Computed values

Calculations on Hg2SSe [P4/mmm] with PBEsol yield a ρ of 9.797 g/cc, a ⟨d_NN⟩ of 2.772 Å, an a-axis lattice constant of 3.920 Å, a unit-cell parameter c of 5.649 Å and a mean distance between the mercury site and the 6 closest atoms of 2.790 Å.

Calculations on ordered Ge0.5Sn0.5O2 [Cmmm] with HSE06 yield a computed smallest direct gap of 2.782 eV.

Calculations on Al1 Co1 Cu2 [Immm] (+0.75% biaxial strain in the (001) plane) with PET-OMat-S (machine-learned potential) yield a mean atomic volume of 12.0 A^3/atom.

With PBEsol, we obtain for Pd1 Ru1 Si2 [P21] a mean atomic volume of 13.1 A^3/atom.

Calculations on Nb1 Se3 Te1 Ti1 [P3m1] (+1.5% biaxial strain in the (0001) plane) with r2SCAN+rVV10 yield an ε_⊥ (normal to the (0001) plane) of -0.948 %.

Calculations on Dion–Jacobson layered perovskite CsLaNb2O7 (+2% uniaxial strain along [100], other dimensions held) with PBE yield a ⟨d_NN⟩ of 2.133 Å, a shortest O nearest-neighbour distance of 1.786 Å and a longest O bond length in the first coordination shell of 2.239 Å.

With PBE, we obtain for Ge1 Ni2 [P63/mmc] (-2% biaxial strain in the (0001) plane) an a-axis lattice constant of 3.947 Å, a unit-cell parameter c of 5.174 Å, a ρ of 9.038 g/cc, a ⟨d_NN⟩ of 2.382 Å, a shortest Ni nearest-neighbour distance of 2.279 Å and a longest Ni bond length in the first coordination shell of 2.621 Å. In the lab, unstrained Ge1 Ni2 (B8_1, P63/mmc) shows a = 3.934, c = 5.056 Å.

With PBEsol, we obtain for antiferrodistortive SrTiO3 (+3% shear strain between [110] and [001]) a ⟨d_NN⟩ of 2.082 Å, a shortest Sr nearest-neighbour distance of 2.598 Å and a longest Sr bond length in the first coordination shell of 2.996 Å.

With PBEsol, we obtain for Nb1 O5 Ta1 [Cm] (+6.75% shear strain between [100] and [010]) a computed band gap of 1.90 eV.

With mBJ, we obtain for In1 N7 Sc4 Y2 [Cm] (-2.25% uniaxial strain along [100]) an electron effective mass of 0.42 m_0.

Calculations on Ba5Si3 [I4/mcm] with PBE yield a formation energy of -0.33 eV per atom. In the lab, Ba5Si3 (P4/ncc) shows a formation enthalpy of -339.2 kJ/mol (powder, Knudsen effusion vapour pressures).

With TPSS, we obtain for Co2ZrSi6 [P-3m1] (-1% biaxial strain in the (11-20) plane) a density of states within about 0.2 eV of the Fermi energy of 0.309 states/eV per atom.

With PBE, we obtain for ordered Hf0.5Zr0.5O2 [P4/mmm] a formation energy of -3.39 eV per atom.

With PBE, we obtain for AlIn2GaN2As2 [P2] (-1.6% uniaxial strain along [010]) a mean atomic volume of 19.1 A^3/atom.

Calculations on Ge3Si5 [Pmm2] with SevenNet-0 (machine-learned potential) (remark: without LO-TO splitting) yield an ω_max(Γ) of 384 1/cm.

With SevenNet-l3i5 (machine-learned potential), we obtain for Ca6CoPdTi2O12 [R32] a min. optical phonon freq. at Γ (imag. as negative) of -126.5 1/cm.

Calculations on ordered Sn0.2Ge0.8Te [Cm] (+2.4% biaxial strain in the (001) plane) with r²SCAN yield a longest Te bond length in the first coordination shell of 3.424 Å and an ε_⊥ (normal to the (001) plane) of -2.794 %.

With GW (G0W0@PBEsol), we obtain for GaBNP [P3m1] a computed band gap of 1.51 eV.

Calculations on C5 Hf2 Ta3 [C2/m] with PW91 yield a computed band gap of 0.00 eV.

With PET-OMat-S (machine-learned potential), we obtain for YNi2Ga2C [I4/mmm] a bulk modulus K of 121 GPa.

With LDA, we obtain for Cu4In3Sn [Pmm2] (remark: doubtful: it includes the strain energy of another functional's geometry) a formation energy of 0.02 eV per atom.

With MACE-MPA-0 (machine-learned potential), we obtain for SrPBr [I4mm] a min. optical phonon freq. at Γ (imag. as negative) of 49.49 1/cm.

With PET-OMat-S (machine-learned potential), we obtain for SiC [R-3m] an isotropic shear modulus μ (Hill approximation) of 194.8 GPa, a modulus of elasticity (Hill average) of 424.5 GPa, a stiffness matrix element C11 of 494.6 GPa, a stiffness matrix element C12 of 97.87 GPa, a stiffness matrix element C13 of -81.38 GPa and a stiffness matrix element C33 of 691.9 GPa. As measured, SiC (6H, P63mc) has a Young's modulus of 450 GPa (approximate value). As measured, SiC (phase not stated) has a shear modulus of 187 GPa (ceramic).

Calculations on Br1 Cl1 H4 Mn1 O2 [Cm] (+0.5% uniaxial strain along [010]) with PBE yield a mean atomic volume of 15.3 A^3/atom.

Calculations on Mo3 N4 Nb1 [C2/m] (-1% biaxial strain in the (010) plane) with PBE yield an a-axis lattice constant of 12.37 Å, a b of 2.900 Å, a unit-cell parameter c of 9.878 Å, a ρ of 8.935 g/cc, a ⟨d_NN⟩ of 2.166 Å and a shortest Mo nearest-neighbour distance of 2.159 Å.

Calculations on Sn2SeTe [P4/mmm] (+0.75% biaxial strain in the (100) plane) with r²SCAN yield a unit-cell parameter c of 6.263 Å, a ρ of 6.106 g/cc, a ⟨d_NN⟩ of 3.105 Å, a shortest Sn nearest-neighbour distance of 3.105 Å, a longest Sn bond length in the first coordination shell of 3.132 Å and an ε_⊥ (normal to the (100) plane) of -0.498 %.

Calculations on ordered GaSe0.75S0.25 [Cm] with r2SCAN+D3(BJ) yield a harmonic average of the effective mass of holes over crystal directions of 0.361 m_0.

With PBEsol, we obtain for 4H-Au a mean atomic volume of 17.0 A^3/atom. In experiments on Au (Fm-3m), the volume is 16.96 Å³/atom (diffraction).

Calculations on ordered W0.75Mo0.25Si2 [C2/m] (at 5 GPa) with PET-OMat-S (machine-learned potential) yield a mean atomic volume of 13.3 A^3/atom.

With PET-OMat-S (machine-learned potential), we obtain for As1 W1 [P63mc] a mean atomic volume of 17.7 A^3/atom.

Calculations on Fe1 Ir1 Re1 Ti1 [P4mm] with TPSS yield a magnetization M of 0.39 Bohr magnetons per atom.

With PBEsol, we obtain for antifluorite Na2Se [Fm-3m] (remark: doubtful) a harmonic average of the effective mass of holes over crystal directions of 0.730 m_0.